Calculated properties

With HSE, we obtain for NiFe2B [I-4] (+4.5% axial strain along [100] at fixed cross-section) a DOS near EF (about ±0.4 eV) of 0.321 states/eV per atom, a spin polarization near the Fermi level of -38.91 % and a largest atomic spin magnetic moment of 3.210 μ_B.
Calculations on RhHf [Pmma] with SOGGA yield a DOS near EF (about ±0.4 eV) of 0.819 states/eV per atom.
With r²SCAN, we obtain for AuRu3Hf8 [P4/mmm] a DOS near EF (about ±0.4 eV) of 0.791 states/eV per atom, a G_VRH of 78.18 GPa, an E_Hill of 200.2 GPa, an elastic stiffness constant C11 of 290.4 GPa, an elastic stiffness constant C13 of 105.3 GPa and an elastic stiffness constant C33 of 223.6 GPa.
With r²SCAN, we obtain for In4Cu4AgNi3 [P3m1] a DOS near EF (about ±0.4 eV) of 0.431 states/eV per atom.
With r²SCAN, we obtain for Al7NiPt2Ru4 [C2/m] a DOS near EF (about ±0.4 eV) of 0.193 states/eV per atom.
Calculations on Rh4Ti4As3P [Pm] with r²SCAN+rVV10 yield a DOS near EF (about ±0.4 eV) of 0.383 states/eV per atom.
With MN15-L, we obtain for Nb3TiTa2C6 [P3m1] a DOS near EF (about ±0.4 eV) of 0.416 states/eV per atom.
Calculations on VMo4S4Se6 [P3m1] with MGGAC yield a DOS near EF (about ±0.4 eV) of 0.495 states/eV per atom, a spin polarization near the Fermi level of 20.46 % and a largest atomic spin magnetic moment of 1.262 μ_B.
Calculations on BiNiBa4O8 [Cmmm] ([001] axis strained uniaxially by +4.5%) with TM yield a DOS near EF (about ±0.4 eV) of 0.197 states/eV per atom.
With TM, we obtain for Al5NbTi6 [P2/m] (+1.5% shear deformation between [100] and [010]) a DOS near EF (about ±0.4 eV) of 0.825 states/eV per atom.
With LDA, we obtain for RuZr2Hf3N6 [P3m1] a DOS near EF (about ±0.4 eV) of 0.340 states/eV per atom.
With r²SCAN, we obtain for Sc4AsTeSeS [P2/m] a DOS near EF (about ±0.4 eV) of 0.466 states/eV per atom.
With GGA-PBEsol, we obtain for Ni4B3 [Pnma] a DOS near EF (about ±0.4 eV) of 0.342 states/eV per atom.
Calculations on PtTiO4 [P2/m] with GGA-PBEsol yield a DOS near EF (about ±0.4 eV) of 0.124 states/eV per atom.
Calculations on Pd2AsTe3 [P-3m1] with r²SCAN yield a DOS near EF (about ±0.4 eV) of 0.410 states/eV per atom.
Calculations on ZrSnSi6C4Ge4 [Amm2] with optB86b-vdW yield a DOS near EF (about ±0.4 eV) of 0.277 states/eV per atom.
With GGA-PBEsol, we obtain for Ni2PtCo3 [I41/amd] (+2.4% biaxial strain parallel to (001)) a DOS near EF (about ±0.4 eV) of 1.177 states/eV per atom, a spin polarization near the Fermi level of -63.46 %, a largest atomic spin magnetic moment of 1.757 μ_B, a strain energy Es of 10.02 meV per atom and a mean in-plane stress σ∥ (positive = tensile) of 5.770 GPa.
Calculations on GaHf4O8 [F-43m] (under biaxial strain of -1.5% in the (001) plane, other dimensions fixed) with GGA-PBEsol yield a DOS near EF (about ±0.4 eV) of 0.217 states/eV per atom, a strain energy Es of 5.213 meV per atom and a mean in-plane stress σ∥ (positive = tensile) of -3.851 GPa.
Calculations on SnReTeS2Se [Cm] (under biaxial strain of +3% in the (010) plane, other dimensions fixed) with GGA-PBEsol yield a DOS near EF (about ±0.4 eV) of 0.422 states/eV per atom, a strain energy Es of 10.65 meV per atom and a mean in-plane stress σ∥ (positive = tensile) of 2.254 GPa.
With LDA, we obtain for Mo17O47 [P2/m] a DOS near EF (about ±0.4 eV) of 0.214 states/eV per atom.
Calculations on AlB2-type CrB2 ([0001] axis strained uniaxially by -0.5%) with GGA-PBEsol yield a DOS near EF (about ±0.4 eV) of 0.674 states/eV per atom, a largest atomic spin magnetic moment of 1.112 μ_B, a strain energy Es of 0.239 meV per atom and an axial stress under uniaxial loading (tensile positive) of -1.745 GPa. In the lab, unstrained CrB2 (hexagonal C32 (AlB2-type), P6/mmm) shows an ordered moment of 0.5 μB (single crystal, for Cr, neutron scattering).
With SCAN, we obtain for WV2CrN4 [P-6m2] (ordered P-6m2 structure with 18% unlike-atom pairs) a DOS near EF (about ±0.4 eV) of 0.516 states/eV per atom.
With GGA-PBEsol, we obtain for Y2MnPt9 [I4/mmm] (remark: not the ground state) a DOS near EF (about ±0.4 eV) of 0.770 states/eV per atom, a spin polarization near the Fermi level of 17.65 % and a largest atomic spin magnetic moment of 3.895 μ_B.
Calculations on V3MoGe8 [Immm] with r²SCAN yield a DOS near EF (about ±0.4 eV) of 0.406 states/eV per atom.